Calculated properties

willemite-II N₄Si₃ (I-43d, no. 220), biaxial ε_∥ = -1%, (001) plane; PW91; V/N 9.7 Å³ per atom; vs measured: unstrained N4Si3 (P63/m): volume 10.40 Å³/atom (295 K, diffraction)
GePb (I-4m2, no. 119), at the lattice parameters of PbSn; DFT (LDA); calculated VBM–CBM gap 0.00 eV
CdO₄Sn₃ (P4mm, no. 99), at the lattice parameters of MgSn₃O₄; rev-vdW-DF2 (remark: doubtful: the gap is so narrow that the bands may be inverted); directionally averaged hole effective mass (harmonic mean) 0.769 m_0
half-Heusler BiNiY (F-43m, no. 216), biaxial ε_∥ = +1.5%, (001) plane; GW (G0W0 from PBE); calculated direct band gap 0.790 eV